Simulation summary

compound  space group  system  experiment  method  remark  result
WMoCrC3  P3m1, No. 156  (11-20) surface plane, 4.3 Å thin film  -  MACE-MPA-0 (machine-learned potential)  -  γ_surf 3.11 J m⁻²
MgPbSSe  P-6m2, No. 187  (11-20) surface plane, 4.0 Å thin film  -  HSE06  -  ionization potential (IP) 5.83 eV
Cs2BaSn2Te4  C2/m  neutral Ba interstitial, 27-atom cell, from the pure elements  -  HSE06  -  formation enthalpy -0.53 eV
Zn2HfSiO6  R3  -  -  PBEsol+U  doubtful: it includes the strain energy of another functional's geometry  mixing energy relative to ZnHfO3 and ZnSiO3 in the R3c structure -10.23 meV atom⁻¹
YBr3  -  neutral Br_Y in a sheet, 32-atom supercell, Br-rich conditions  -  r2SCAN+rVV10  doubtful: it includes the strain energy of another functional's geometry  formation enthalpy 1.58 eV
buckhornite (Pb2BiAuS3Te2)  -  -  a = 4.1, b = 12.372, c = 9.344 Å (293 K, diffraction, on the paper's own axes)  r2SCAN+rVV10  -  a-axis lattice constant 4.083 angstrom; unit-cell edge length b 12.38 angstrom; unit-cell parameter c 9.440 angstrom
HoTlSe2  R-3m, No. 166  -  -  SevenNet-0 (machine-learned potential)  -  E_form -1.40 eV atom⁻¹
Ca2TaIr4Si3  P-4m2  -  -  TM  -  near-Fermi-level density of states (DOS, window half-width ≈ 0.4 eV) 0.510 states/eV per atom
Y4C2Te  P21/m, No. 11  neutral V_Te, 28-atom supercell  -  r2SCAN  -  near-Fermi-level density of states (DOS, window half-width ≈ 0.4 eV) 0.535 states/eV per atom
SrIrSi  P4/nmm  (100) surface, 12.2 Å film  -  PBEsol  -  near-Fermi-level density of states (DOS, window half-width ≈ 0.2 eV) 0.643 states/eV per atom
Cs2Cd2AsBi  P4mm, No. 99  Al_Cd, substitution level 1/8  -  MACE-MPA-0 (machine-learned potential)  -  energy of substitution 0.13 eV
ScIn2AlN4  P3m1  neutral Sc-on-In antisite (site 1 of 2), 32-atom cell  -  r2SCAN  -  average displacement of first-nearest-neighbor atoms away from the defect site -0.050 angstrom; largest displacement magnitude among host-lattice atoms 0.053 angstrom
ScGeTaO6  P42nm, No. 102  (100) surface plane, 9.3 Å thin film  -  r2SCAN  -  γ_surf 1.20 J m⁻²
Ru2CoNi  R-3m, No. 166  -  -  r2SCAN  doubtful  average volume per atom 12.3 A^3/atom
CaPt3P  I4mm, No. 107  -  -  AM05  -  near-Fermi-level density of states (DOS, window half-width ≈ 0.4 eV) 0.489 states/eV per atom
Ba3La4O9  R3  -  -  HSE06  -  density ρ 5.883 g/cm³; mean NN distance 2.400 angstrom; a-axis lattice constant 6.343 angstrom; unit-cell parameter c 27.02 angstrom; mean bond length at the La site for 6-fold coordination 2.450 angstrom
Mn2Fe3Co2  C2/m, No. 12  (110) surface plane, 7.6 Å thin film  -  r2SCAN  -  WF 4.15 eV
Zr2Pd4ZnAl  P-3m1  -  -  vdW-DF3-opt2  -  near-Fermi-level density of states (DOS, window half-width ≈ 0.2 eV) 0.639 states/eV per atom
Fe3GeTe2  P63/mmc, No. 194  isolated sheet, N = 2 layers  -  r2SCAN+rVV10  -  near-Fermi-level density of states (DOS, window half-width ≈ 0.2 eV) 0.425 states/eV per atom; near-E_F spin polarization 24.25 %; largest on-site spin moment 2.827 μ_B
Y3PtZn2  P-3m1, No. 164  (11-20) surface plane, 9.8 Å thin film  -  HSE06  -  near-Fermi-level density of states (DOS, window half-width ≈ 0.2 eV) 0.497 states/eV per atom
stannite Cu2CdSiTe4  -  (100) surface plane, 9.1 Å thin film  -  HSE06  doubtful: the cells may differ in a second way, such as a distortion that only some of them made, so their differences needn't come from the stated change  ionization potential (IP) 5.55 eV
HgSnSe  P3m1, No. 156  (11-20) surface plane, 4.1 Å thin film  -  TASK  -  calculated band-gap energy 1.93 eV
SrMg2P2  P-3m1, No. 164  (11-20) surface plane, 8.6 Å thin film  -  r2SCAN  -  γ_surf 0.96 J m⁻²
Ge9Si5  Cm, No. 8  neutral V_Ge (site 1 of 9), 42-atom supercell  -  PBEsol  doubtful: the moment doesn't fit the electron count, so bands are partly filled on this k-mesh  net μ_spin per cell 0.512 μ_B; largest on-site spin moment 0.067 μ_B